DFT results

Formula & Space group & System & Functional & Remark & Result & experimental value \\
\hline
ordered In$_{0.4}$Ga$_{0.6}$As$_{0.8}$Sb$_{0.2}$ & I$\bar{4}$m2 & - & PET-MAD-S 1.6+D3(BJ) (machine-learned potential) & - & elastic constant C44 38.26 GPa; Poisson's ratio (Hill average) 0.277; Vickers hardness (empirical estimate) 4.635 GPa; longitudinal speed of sound in a polycrystal 4.232 km/s; transverse speed of sound in a polycrystal 2.351 km/s; elastic Debye temperature 264.1 K & - \\
MoCo$_{2}$Al(110) surface & P4/mmm & 5.7 Å slab & DFT-HSE06 & doubtful: it includes the strain energy of another functional's geometry & surface energy 3.1 J/m² & - \\
LiFeW2O8 & C2/c & - & DFT-HSE06 & not the ground state & calculated widest gap near the Fermi level 3.475 eV; calculated gap between filled and empty levels 3.475 eV; largest spin moment on one atom 4.168 μB & ordered moment 4.2 μB (monoclinic wolframite-type double tungstate, for Fe, 5 K, neutron powder diffraction) \\
NbWMn4 & No. 216 & Ti(W), 1/4 substitution & DFT-PBEsol & doubtful & net spin moment of the cell 3.009 μB & - \\